First-principles data

Crystal  Symmetry  Case  Functional  Result  observed
ordered Sc0.5In0.5N  Cm, No. 8  -  HISS  computed smallest direct gap 3.246 eV; shear modulus (Hill average) 54.08 GPa; Young's modulus (Hill average) 145.2 GPa; Poisson's ratio (Hill average) 0.343; longitudinal speed of sound in a polycrystal 6.511 km/s; transverse speed of sound in a polycrystal 3.185 km/s  -
Sr2NCl  P6_3/mmc, No. 194  on the lattice of Ca2NCl  DFT (PBEsol)  computed smallest direct gap 1.451 eV  -
RuAsTe  P2_1/c, No. 14  -  HSE06 hybrid DFT  computed smallest direct gap 1.908 eV  -
ordered Cd0.25Zn0.75Se  P3m1, No. 156  -  AM05  computed smallest direct gap 0.832 eV  Cd0.25Zn0.75Se (alloy, F-43m): band gap 2.46 eV (film, 15 K, photoluminescence)
InGaZnO4  R3m  +0.75% uniaxial strain along [1-100]  DFT-LDA  computed smallest direct gap 1.336 eV  unstrained InGaZnO4 (R-3m): band gap 3.5 eV (single crystal)
CdMg5S5Se  P3m1  -  HSEsol  computed smallest direct gap 3.220 eV; hole mass (harmonic mean over directions) 0.678 m_e  -
KHI2  I4/mcm, No. 140  +3% biaxial strain in the (001) plane  HSE06 hybrid DFT  computed smallest direct gap 4.609 eV; energy relative to the unstrained cell 4.647 meV/atom; mean in-plane stress, positive in tension 0.690 GPa  -
ordered Mg0.5Hg0.5Se  R-3m, No. 166  -  DD-RSH-CAM  computed smallest direct gap 2.444 eV  -